Computed values

Compound  Space group  System  Functional  Remark  Volume [A^3/atom]  measured
orthorhombic Al4 Co2 Rh1 Ru1  No. 25  -0.8% uniaxial strain along [010]  DFT (PBEsol)  -  12.2  -
cubic B1 Sc3 Sn1  No. 221  -  DFT (PBEsol)  -  19.5  volume = 19.10 Å³/atom (diffraction)
trigonal Mo1 W2  No. 164  +0.75% biaxial strain in the (0001) plane  EAM (force field)  -  16.0  -
trigonal S2 Se2 Sn1 Zr1  No. 164  -  PET-OMat-S+D3(BJ) (machine-learned potential)  -  23.4  -
orthorhombic Cd3 Se2 Te1  No. 36  -  DFT (PBEsol)  -  30.0  -
trigonal Cd4 Hg2 S1 Te5  No. 156  -2% uniaxial strain along [0001]  MACE-MPA-0 (machine-learned potential)  -  34.9  -
WMo  Cmme  at 6 GPa  DFT (PBEsol)  -  15.3  -
hexagonal C1 Co1 Mg1  No. 180  -  DFT (PBE)  -  10.3  -
orthorhombic lead sulfide (PbS)  No. 63  -  DFT-LDA  -  24.1  PbS (Fm-3m): volume = 25.91 Å³/atom (150 K, diffraction)
cubic As1 Cl1 Li6 O5  No. 216  +1.5% biaxial strain in the (001) plane  DFT (PBEsol)  -  11.5  -
α-tin monoxide  No. 129  +1% biaxial strain in the (001) plane  vdW-DF  doubtful: it relaxed to a cell whose proportions differ from the given one's by over 8%  21.4  unstrained SnO (P4/nmm): volume = 17.46 Å³/atom (diffraction)
6H-silicon carbide  -  started as P63mc (form 1)  non-SCC DFTB (tight binding)  -  10.5  volume = 10.36 Å³/atom (6-layer polytype, diffraction)
trigonal Se4 Te4 V1 W3  No. 156  -  rev-vdW-DF2  -  22.9  -
rhombohedral Ge4 Pt1 Se3 Te2  No. 160  -  PET-OMAD-S (machine-learned potential)  -  21.9  -
tetragonal niobium phosphide (NbP)  No. 109  -0.8% biaxial strain in the (001) plane  DFT (PBE)  -  16.0  -
cubic Cl6 Rb2 Sc1 Tl1  No. 225  -  PET-OMat-S (machine-learned potential)  -  34.4  -
SnPbSi6  R3m  -  r2SCAN meta-GGA  -  23.8  -
monoclinic C1 Ge1 O4  No. 9  -  RPBE  -  11.9  -
tetragonal calcium selenate (CaSeO4)  No. 88  -  PET-OMat-S (machine-learned potential)  -  13.0  -
cubic manganese gallium nitride (Mn3GaN)  No. 221  -  PET-OMat-S (machine-learned potential)  -  10.8  volume = 11.85 Å³/atom (diffraction)
tetrataenite (NiFe)  -  -0.8% uniaxial strain along [001]  SevenNet-0 (machine-learned potential)  -  11.3  unstrained NiFe (P4/mmm): volume = 11.49 Å³/atom (diffraction)
monoclinic Ni6 Pd1 Pt1 Si8  No. 6  -  DFT (PBEsol)  -  12.6  -
monoclinic ordered Si0.5Ge0.5  No. 8  +1.5% uniaxial strain along [100]  GFN1-xTB (tight binding)  -  23.3  -
cubic Co7 Ge6 Hf4  No. 229  -  MACE-MPA-0 (machine-learned potential)  -  14.2  -